DFT-PBEsol run on TiNbN2 (space group P4/mmm) finished: density of states within about 0.2 eV of the Fermi energy = 0.441 states/eV per atom, Fermi-surface average of vF = 8.044 10⁵ m/s, relative energy vs. the C2/m polymorph = 13.61 meV atom⁻¹
DFT (LDA) run on intermetallic Re2Cr (space group No. 164), +2.4% biaxial strain parallel to (10-10) finished: density of states within about 0.2 eV of the Fermi energy = 1.069 states/eV per atom, strain energy = 25.75 meV atom⁻¹, mean in-plane normal stress in the tension-positive convention = 11.83 GPa
DFT-r2SCAN run on HgPbSeTe (space group No. 160) finished: density of states within about 0.2 eV of the Fermi energy = 0.223 states/eV per atom, Fermi-surface average of vF = 5.614 10⁵ m/s
DFT-PBE run on ZrRuSi (space group P-62m) finished: density of states within about 0.2 eV of the Fermi energy = 0.465 states/eV per atom
DFT-PBEsol run on GeIr3Si2Ti3 (space group No. 174) finished: density of states within about 0.2 eV of the Fermi energy = 0.712 states/eV per atom
DFT-PBE run on intermetallic GdScFe4 (space group No. 216) (remark: not the ground state) finished: density of states within about 0.2 eV of the Fermi energy = 0.984 states/eV per atom, spin polarization around the Fermi energy = -4.66 %, maximum spin magnetic moment on a single atom = 6.758 μ_B
DFT-r2SCAN run on tantalum monoarsenide (space group No. 216) finished: density of states within about 0.2 eV of the Fermi energy = 1.142 states/eV per atom, relative energy vs. the I41md polymorph = 1039 meV atom⁻¹
DFT (LDA) run on platinum nickel silicide (PtNiSi2) (space group No. 26), -3.6% axial strain in the [010] direction finished: density of states within about 0.2 eV of the Fermi energy = 0.213 states/eV per atom
DFT (LDA) run on SnSTe (space group P3m1) finished: density of states within about 0.2 eV of the Fermi energy = 0.320 states/eV per atom
revTPSS run on TaMoC2 (space group P-3m1), on the lattice of TaNbC2 finished: density of states within about 0.2 eV of the Fermi energy = 0.605 states/eV per atom, Fermi-surface average of vF = 3.484 10⁵ m/s
DFT-r2SCAN run on lanthanum ruthenium silicide (LaRu3Si2) (space group No. 191) finished: density of states within about 0.2 eV of the Fermi energy = 0.847 states/eV per atom
AM05 run on Ti2MoCu3 (space group P3m1), at 15 GPa finished: density of states within about 0.2 eV of the Fermi energy = 0.883 states/eV per atom
rev-vdW-DF2 run on CGeSn2 (space group No. 187) finished: density of states within about 0.2 eV of the Fermi energy = 0.692 states/eV per atom
DFT-r2SCAN run on tantalum niobium tungsten carbide (Ta2NbW2C5) (space group No. 12), +0.75% axial strain in the [001] direction finished: density of states within about 0.2 eV of the Fermi energy = 0.392 states/eV per atom, strain energy = 0.781 meV atom⁻¹, applied uniaxial stress (σ > 0 for tension) = 3.164 GPa
DFT-PBEsol run on intermetallic MnPd2Cu (space group No. 225) finished: density of states within about 0.2 eV of the Fermi energy = 0.267 states/eV per atom, spin polarization around the Fermi energy = 10.22 %, maximum spin magnetic moment on a single atom = 3.785 μ_B
PW91 run on GePtSiZr (space group No. 6) finished: density of states within about 0.2 eV of the Fermi energy = 0.507 states/eV per atom
DFT-PBE run on HfTaSe4 (space group P2/m), -1.2% biaxial strain in the (100) plane finished: density of states within about 0.2 eV of the Fermi energy = 0.347 states/eV per atom
PBE+D3(BJ) run on intermetallic Ag3Cu3Sn2 (space group No. 6), -2% biaxial strain parallel to (001) finished: density of states within about 0.2 eV of the Fermi energy = 0.250 states/eV per atom
DFT-PBE run on molybdenum antimonide (Mo3Sb2) (space group No. 166), at 3 GPa finished: density of states within about 0.2 eV of the Fermi energy = 0.768 states/eV per atom
r²SCAN+rVV10 run on Ru3Si2 (space group P-6m2), on the lattice of Ru3Ge2 finished: density of states within about 0.2 eV of the Fermi energy = 1.014 states/eV per atom
DFT-PBEsol run on intermetallic MnFe6Pt (space group No. 123), +1% axial strain in the [110] direction finished: density of states within about 0.2 eV of the Fermi energy = 1.063 states/eV per atom, spin polarization around the Fermi energy = 17.74 %, maximum spin magnetic moment on a single atom = 2.413 μ_B, strain energy = 0.503 meV atom⁻¹, applied uniaxial stress (σ > 0 for tension) = 1.535 GPa
DFT (LDA) run on D022 titanium trialuminide, -2.4% axial strain in the [110] direction finished: density of states within about 0.2 eV of the Fermi energy = 0.399 states/eV per atom, Fermi-surface average of vF = 4.870 10⁵ m/s, strain energy = 8.213 meV atom⁻¹, applied uniaxial stress (σ > 0 for tension) = -7.538 GPa
TPSS run on zinc silicon nitride (space group No. 187), at 2 GPa finished: density of states within about 0.2 eV of the Fermi energy = 0.367 states/eV per atom, Fermi-surface average of vF = 3.535 10⁵ m/s
DFT-PBEsol run on CHfP3Ti3 (space group No. 160) finished: density of states within about 0.2 eV of the Fermi energy = 0.478 states/eV per atom
revTPSS run on zirconium scandium indium carbide (ZrScInC) (space group No. 187), -3% biaxial strain parallel to (10-10) finished: density of states within about 0.2 eV of the Fermi energy = 0.578 states/eV per atom
DFT (LDA) run on S2Se2SnV (space group No. 156), -0.8% biaxial strain parallel to (0001) finished: density of states within about 0.2 eV of the Fermi energy = 0.356 states/eV per atom, spin polarization around the Fermi energy = 81.38 %, maximum spin magnetic moment on a single atom = 1.381 μ_B
DFT-PBEsol run on intermetallic Co2Ag (space group No. 123) finished: density of states within about 0.2 eV of the Fermi energy = 1.759 states/eV per atom, Fermi-surface average of vF = 2.290 10⁵ m/s, spin polarization around the Fermi energy = -81.36 %, maximum spin magnetic moment on a single atom = 1.844 μ_B
DFT-PBEsol run on indium monobismuthide (space group No. 129) finished: density of states within about 0.2 eV of the Fermi energy = 0.266 states/eV per atom
DFT (LDA) run on intermetallic Mn3Fe3Cd2 (space group No. 187) finished: density of states within about 0.2 eV of the Fermi energy = 1.138 states/eV per atom, spin polarization around the Fermi energy = 59.63 %, maximum spin magnetic moment on a single atom = 1.736 μ_B
LAK run on α-ditantalum carbide, +1% biaxial strain parallel to (0001) finished: density of states within about 0.2 eV of the Fermi energy = 0.214 states/eV per atom, Fermi-surface average of vF = 5.467 10⁵ m/s
DFT-r2SCAN run on hexagonal molybdenum monophosphide, +1.2% biaxial strain parallel to (0001) finished: density of states within about 0.2 eV of the Fermi energy = 0.388 states/eV per atom, Fermi-surface average of vF = 6.234 10⁵ m/s
DFT-PBEsol run on intermetallic NiPt (space group No. 166), [0001]–[11-20] shear strain: +3% finished: density of states within about 0.2 eV of the Fermi energy = 1.434 states/eV per atom, Fermi-surface average of vF = 3.387 10⁵ m/s, spin polarization around the Fermi energy = -65.85 %, maximum spin magnetic moment on a single atom = 0.757 μ_B, strain energy = 3.655 meV atom⁻¹, shearing stress (τ) = 2.945 GPa [experimental value: unstrained Ni0.5Pt0.5 (alloy, Fm-3m): ordered moment 0.28 μB (for Ni, magnetic diffuse neutron scattering)]